| crystal | symmetry | case | method | remark | result | measured |
|---|---|---|---|---|---|---|
| ordered Ti3In0.5Ga0.5 | P-6m2, No. 187 | - | MACE-MPA-0 (machine-learned potential) | - | Voigt–Reuss–Hill shear modulus 21.04 GPa; Hill-averaged Young's modulus 59.61 GPa; C11 141.4 GPa; C12 135.5 GPa; C13 76.22 GPa; C33 216.3 GPa | - |
| MoAl5 | P6_322, No. 182 | - | PET-OMAD-S (machine-learned potential) | - | Voigt–Reuss–Hill shear modulus 93.33 GPa; Hill-averaged Young's modulus 224.9 GPa; C11 235.6 GPa; C12 62.36 GPa; C13 68.67 GPa; C33 275.5 GPa | - |
| HfO2 | P4_2/nmc, No. 137 | - | r2SCAN | - | Voigt–Reuss–Hill shear modulus 69.51 GPa; Hill-averaged Young's modulus 187.7 GPa; C11 407.7 GPa; C12 252.3 GPa; C13 70.15 GPa | HfO2 (P21/c): shear modulus 109.2 GPa (powder, sonic resonance at room temperature); HfO2 (monoclinic, P21/c): Young's modulus 240 GPa (298 K) |
| Lu5YO9 | P31m | - | SevenNet-0 (machine-learned potential) | - | Voigt–Reuss–Hill shear modulus 38.08 GPa; Hill-averaged Young's modulus 105.9 GPa; C11 262.2 GPa; C12 157.0 GPa; C13 113.1 GPa; C33 193.0 GPa | - |
| ordered Ge0.125Si0.875 | Cmm2, No. 35 | - | r2SCAN | - | Voigt–Reuss–Hill shear modulus 50.75 GPa; Hill-averaged Young's modulus 127.3 GPa; ν_VRH 0.254; empirically predicted hardness HV 7.663 GPa; isotropic aggregate VP 7.704 km/s | - |
| TiCoAl5 | P4/mmm | - | EAM (force field) | doubtful: it relaxed to a cell whose proportions differ from the given one's by over 8% | Voigt–Reuss–Hill shear modulus 21.22 GPa; Hill-averaged Young's modulus 58.34 GPa; C11 102.2 GPa; C12 69.88 GPa; C13 66.70 GPa; C33 89.75 GPa | - |
| MgCdZn2Te4 | Cm | - | SevenNet-0+D3(BJ) (machine-learned potential) | - | Voigt–Reuss–Hill shear modulus 12.31 GPa; Hill-averaged Young's modulus 33.79 GPa; frequency of the highest optical mode at Γ in the computed cell 264.3 cm-1; ν_VRH 0.372; isotropic aggregate VP 3.399 km/s; polycrystalline transverse sound velocity 1.534 km/s | - |
| zinc-blende Si0.5Ge0.5 | - | 6 GPa | PBEsol | - | Voigt–Reuss–Hill shear modulus 59.98 GPa; Hill-averaged Young's modulus 151.6 GPa; C11 164.7 GPa; C12 77.89 GPa; C44 74.51 GPa | - |